## scandium nickel germanide ScNi2Ge (space group Cmcm, #63)
DFT (r2SCAN) results
volume: 14.1 Å³/atom

## NpSeBr (space group Pmmn, #59)
r2SCAN+rVV10 results
volume: 32.6 Å³/atom

## Ni3AlSi (space group C2/m)
DFT (r2SCAN) results
volume: 11.1 Å³/atom

## C4H10CaN2O10 (space group C2/c, #15)
r2SCAN+rVV10 results
volume: 9.0 Å³/atom
measured: volume 9.79 Å³/atom (293 K, diffraction)

## C19H15BiO4S (space group P-1, #2)
r2SCAN+rVV10 results
volume: 10.5 Å³/atom

## Ir-Fe-Al compound Ir2FeAl (space group P4/mmm, #123)
DFT (r2SCAN) results
volume: 13.4 Å³/atom

## CrHfTiO6 (space group P42nm)
r2SCAN+U results
volume: 10.8 Å³/atom

## Pu2NCl3 (space group Iba2)
r2SCAN+U results
volume: 23.6 Å³/atom